First-principles data

| compound | space group | system | functional | remark | result | lab value |
|---|---|---|---|---|---|---|
| MnIr2Co | I-4m2 | - | MACE-MPA-0 (machine-learned potential) | - | Voigt–Reuss–Hill shear modulus 145.4 GPa; isotropic Young's modulus in the Voigt–Reuss–Hill (VRH) scheme 366.0 GPa; elastic modulus C11 391.0 GPa; elastic modulus C12 205.6 GPa; elastic modulus C13 168.4 GPa; elastic modulus C33 410.2 GPa | - |
| monoclinic MoTa | C2/m | - | DFT-LDA | doubtful: it includes the strain energy of another functional's geometry | formation energy from the elements -0.14 eV/atom | - |
| rhombohedral Sc2PAs (11-20) surface | R-3m | 5.6 Å film | DFT (PBEsol) | - | surface formation energy 1.69 J m⁻² | - |
| trigonal W2InScO8 | P-3m1 | tungsten-site molybdenum (MoW), 8.33% Mo | HSE06 hybrid DFT | - | calculated largest gap near E_F 4.697 eV; calculated energy gap between occupied and unoccupied states 4.697 eV | - |
| rhombohedral ZnY8Te4Se3 | R-3m | - | HSE06 hybrid DFT | - | near-Fermi-level density of states (DOS, window half-width ≈ 0.4 eV) 0.362 states/eV per atom | - |
| monoclinic molybdenum diarsenide (110) surface | C2/m | 6.1 Å film | WC | - | near-Fermi-level density of states (DOS, window half-width ≈ 0.2 eV) 0.719 states/eV per atom | - |
| tetragonal AlZnCa6 | I4/mmm | - | PET-OMat-S (machine-learned potential) | - | Voigt–Reuss–Hill shear modulus 15.17 GPa; isotropic Young's modulus in the Voigt–Reuss–Hill (VRH) scheme 36.93 GPa; elastic modulus C11 42.86 GPa; elastic modulus C12 9.74 GPa; elastic modulus C13 15.55 GPa; elastic modulus C33 29.55 GPa | - |
| monoclinic TiSrBaS4 | P21/m | strontium-site silver (AgSr), 1 in 4 | r2SCAN meta-GGA | - | unit cell dimension a 6.729 Å; cell length b 6.888 Å; unit-cell edge length c 8.675 Å; average distance from the dopant site to its 6 nearest neighbors 2.744 Å; lattice volume change on a per-atom basis -0.445 % | - |
| tetragonal Ga2PdRu (110) surface | P4/mmm | 10.8 Å film | HSE06 hybrid DFT | doubtful | near-Fermi-level density of states (DOS, window half-width ≈ 0.2 eV) 0.326 states/eV per atom | - |
| tetragonal BeMgSi2As4 | I-4 | silicon-site tin (SnSi) (site 2 of 2), 1 in 16 | r2SCAN meta-GGA | - | unit cell dimension a 5.597 Å; unit-cell edge length c 10.91 Å; average distance from the dopant site to its 4 nearest neighbors 2.604 Å; lattice volume change on a per-atom basis 0.977 % | - |
| monoclinic In3PAs2 | P21 | neutral vacancy on the indium sublattice (VIn) (site 2 of 3), 24-atom cell, from the pure elements | DFT (PBEsol) | - | energy of formation 3.61 eV | - |
| BaPdAs | - | (11-20) film, about 9 Å thick, with Pt for the outermost Pd | DFT (PBEsol) | - | ⟨d_NN⟩ 2.695 Å; thickness t measured between outermost atomic centres 6.700 Å; substituent–host nearest-neighbor distance in the film 2.399 Å | - |
| tetragonal InZnAu14 | P4/mmm | gold-site palladium (PdAu) (site 2 of 5), 1 in 28 | DFT (PBEsol) | - | substitutional energy -0.26 eV | - |
| RuCo2Cu | R3m | Mn substituting for Co (site 4 of 4), 6.25% Mn | DFT (PBEsol) | doubtful | near-Fermi-level density of states (DOS, window half-width ≈ 0.4 eV) 1.156 states/eV per atom; spin polarisation of the electronic states near the Fermi level -15.53 %; net spin magnetisation per cell 16.95 μB; maximum local spin moment 2.534 μB | - |
| AuPb3 | I-42m | (110) surface, 8.5 Å film | HSE12s | doubtful: it includes the strain energy of another functional's geometry | surface formation energy 0.44 J m⁻² | - |
| tetragonal CrMoV2 | P4/mmm | neutral vanadium-on-molybdenum antisite defect, 32-atom cell, from the pure elements | r2SCAN+rVV10 | - | energy of formation 0.13 eV | - |
| rhombohedral Zr2Be17 | R-3m | - | DFT-LDA | - | near-Fermi-level density of states (DOS, window half-width ≈ 0.4 eV) 0.165 states/eV per atom | - |
| trigonal Ca2SrO3 (10-10) surface | P-3m1 | 12.0 Å film | TPSS | - | calculated E_gap 0.64 eV | - |
| monoclinic Sn7Si9 | Cm | silicon-site boron (BSi) (site 3 of 9), 1 in 27 | r2SCAN meta-GGA | doubtful: it includes the strain energy of another functional's geometry | substitutional energy 0.68 eV | - |
| rhombohedral hafnium(IV) sulfide | R-3m | nanosheet, 4 layers | MGGAC | - | conduction band minimum below the vacuum level 5.30 eV | - |
| RaHN | I4mm | O substituting for N, 1 in 8 | rSCAN | doubtful: it includes the strain energy of another functional's geometry | substitutional energy -2.14 eV | - |
| Ti3Sn | Pm-3m | Hf substituting for Sn, 1 in 8 | DFT (PBEsol) | - | near-Fermi-level density of states (DOS, window half-width ≈ 0.4 eV) 1.381 states/eV per atom | - |
| Ca2RhIn3 | P63/mmc | neutral Rh vacancy, 36-atom cell | DFT (PBEsol) | - | near-Fermi-level density of states (DOS, window half-width ≈ 0.4 eV) 0.518 states/eV per atom | - |
| cubic AlIrSc2 | Fm-3m | scandium-site hafnium (HfSc), 1 in 16 | vdW-DF | doubtful: it includes the strain energy of another functional's geometry | substitutional energy 0.32 eV | - |
| hexagonal Al3TiZr2 | P63/mmc | - | rev-vdW-DF2 | - | near-Fermi-level density of states (DOS, window half-width ≈ 0.4 eV) 0.963 states/eV per atom | - |
| niobium gallium carbide MAX phase | - | niobium-site magnesium (MgNb), 1 in 16 | HISS | - | near-Fermi-level density of states (DOS, window half-width ≈ 0.4 eV) 0.283 states/eV per atom | - |
| orthorhombic TaMg2N3 (100) surface | Cmc21 | 10.1 Å film | DFT (PBEsol) | - | calculated E_gap 2.71 eV | - |
| orthorhombic Si4Ge3Sn | Amm2 | neutral vacancy on the silicon sublattice (VSi) (next to 4 Si), 32-atom cell, from the pure elements | r2SCAN+SOC | doubtful: it includes the strain energy of another functional's geometry | energy of formation 1.64 eV | - |
| BaNb2O6 | C2/m | neutral Ba interstitial, 27-atom cell | HSE06 hybrid DFT | - | calculated largest gap near E_F 2.807 eV; calculated energy gap between occupied and unoccupied states 1.588 eV | undoped BaNb2O6 (C2221): band gap 3.84 eV (powder, diffuse reflectance) |
| rhombohedral Cd2STe (11-20) surface | R3m | 8.7 Å film | WC | doubtful: it includes the strain energy of another functional's geometry | surface formation energy 0.24 J m⁻² | - |
| triclinic Y6As2Sb3Bi | P-1 | neutral vacancy on the yttrium sublattice (VY) (next to 2 As, 1 Bi and 3 Sb), 36-atom cell, from the pure elements | DFT (PBEsol) | - | energy of formation 5.00 eV | - |
| cubic TaTiBa2O6 | Fm-3m | neutral tantalum-on-titanium antisite defect (TaTi), 40-atom cell | PBEsol+DMFT | - | maximum long-time d-shell magnetic moment in the paramagnetic phase 0.320 μB; max. d-shell μ_inst 1.329 μB | - |